Computed values

When Cu2Fe3Sn(PO4)6 (space group P1) is calculated with r2SCAN+U, the net magnetization is 0.12 Bohr magnetons per atom.

We ran r2SCAN+U on K2UPuO6 (space group Fm-3m) and found that its magnitude of ms(Pu) with SOC is 3.36 μB and its total spin mag. moment incl. SO coupling is 3.83 μB per formula unit.

We ran r2SCAN+U on Co2O3F (space group Cmce) and found that its C11 is 317 GPa, its C12 is 127 GPa, its C13 is 147 GPa, its C22 is 445 GPa, its C23 is 63.5 GPa and its C33 is 307 GPa.

When CsScTe2 (space group R-3m) is calculated with r2SCAN shifted to the HSE06 gap+SOC, the ordinary index no at 589 nm (E ⊥ c) is 3.46 and the real part of the refractive index for E ∥ c at 589 nm is 2.91.

When CrNbF6 (space group P-1) is calculated with r2SCAN+U, the hole effective mass at 6° from [10−1] is 16 m_e, the hole effective mass at 9° from the normal to the ac plane is 26 m_e and the hole effective mass at 9° from [101] is 44 m_e.

We ran r2SCAN+rVV10 on ordered Cs1.5Rb0.5NpSe3 (space group C2/m) and found that its average net Bader charge per Cs atom is 0.78 e, its average net Bader charge per Rb atom is 0.77 e, its average net Bader charge per Np atom is 1.92 e and its average net Bader charge per Se atom is -1.16 e.

When Fe4CoPd15 (space group P4/mmm) is calculated with r2SCAN, the Vzz(Co) is -4.61 ×10²¹ V/m², the asymmetry parameter η of the Co EFG tensor is 0.00, the size of the Co NMR quadrupolar coupling CQ is 46.8 MHz and the Co NQR frequency ν_NQR (highest line) is 10.0 MHz.

When quartz (SiO2) (space group P3_221) is calculated with r2SCAN, the electron band mass is 0.50 m_e. Experiment gives SiO2 (amorphous) an electron mass of 0.5 m_e (film, tunnelling effective mass, thermally grown thin oxide, Fowler-Nordheim tunnelling).

When V2O(PO4) (space group I4_1/amd) is calculated with HSE06, the max abs(m) in V atomic spheres is 1.92 μB. As measured, V2O(PO4) (C2/c) has an ordered moment of 1.4 μB (single crystal, for V, 4 K, single-crystal neutron diffraction).

When Li3BS3 (space group Pnma) is calculated with HSE06, the computed E_gap is 4.13 eV.

When BaSrZnF6 (space group P-31c) is calculated with r2SCAN, the me* in the ab plane is 0.55 m_e and the effective mass of electrons along the crystallographic c axis is 0.54 m_e.

When CaNi3Sn2 (space group P6_3/mmc) is calculated with r2SCAN, the DOS at the Fermi level (SOC included) is 0.49 per eV per atom.